Calculated properties

At the r2SCANh level, ReB4 (P63/mmc) shows a polycrystalline shear modulus G of 254 GPa, a polycrystalline elastic modulus E of 608 GPa, a Poisson's ratio of a randomly oriented polycrystal of 0.195, a single-crystal elastic constant C11 of 627 GPa, a single-crystal elastic constant C12 of 127 GPa and a single-crystal elastic constant C13 of 118 GPa.
According to vdW-DF3-opt2, spinel ZnCr2S4 (Fd-3m) has a single-crystal elastic constant C33 of 136 GPa, a single-crystal elastic constant C44 of 45.0 GPa and a single-crystal elastic constant C66 of 45.0 GPa.
In experiments on GdSi (Pnma), the saturation moment per atom is 3.65 μB (single crystal, in a saturating field, 4.2 K, pulsed-field magnetization up to 40 T). At the revPBE level, gadolinium monosilicide (GdSi) (Pnma, orthorhombic) (remark: in its own antiferromagnetic order) shows a net magnetization of 0.00 μB per atom.
As measured, HfN (Fm-3m) has a C44 of 150 GPa (rock salt). At the revPBE level, rock-salt HfN (Fm-3m) shows a single-crystal elastic constant C33 of 547 GPa, a single-crystal elastic constant C44 of 112 GPa and a single-crystal elastic constant C66 of 112 GPa.